Simulation summary

| Compound | Space group | Case | experiment | Theory | Remark | Magnetic moment [μB per atom] |
|---|---|---|---|---|---|---|
| FeCoPdNi | Pmmm, #47 | uniaxial strain ∥ [010]: +1.5% | unstrained Fe0.25Co0.25Ni0.25Pd0.25 (alloy, Fm-3m): saturation moment per atom = 1.458 μB (50 K, isothermal magnetization curve) | GGA-PBE | - | 1.41 |
| cubic rubidium manganese fluoride | - | under biaxial strain of +2.4% in the (001) plane | - | TPSS | - | 0.00 |
| manganese selenide | R-3m, #166 | (0001) plane strained biaxially by +2%, remaining dimensions unchanged | - | HSE | - | 0.00 |
| Ru2Ir2Co | R3m, #160 | [0001] axis strained by +4.5%, remaining dimensions unchanged | - | GGA-PBEsol | - | 0.32 |
| Ba2MnCrO6 | P4/mmm | - | - | GGA-PBEsol | not the ground state | 0.50 |
| CsCl-type AuGd | - | - | - | DFT-LDA | - | 3.52 |
| LiFeF4 | I41/amd, #141 | - | - | PBE0 | not the ground state | 0.83 |
| MoCo | R-3m, #166 | under biaxial strain of +1.5% in the (0001) plane | - | r²SCAN | - | 0.00 |
| CdMg2CuO4 | Pm, #6 | - | - | r²SCAN | - | 0.12 |
| Li2V4O9 | C2/c | - | - | PBE+U | - | 0.27 |
| LiPd2CrO4 | Pmmn, #59 | - | - | PBE+U | - | 0.38 |
| Pb2BiVO6 | P4/mmm, #123 | 6 GPa | - | rev-vdW-DF2 | not the ground state | 0.11 |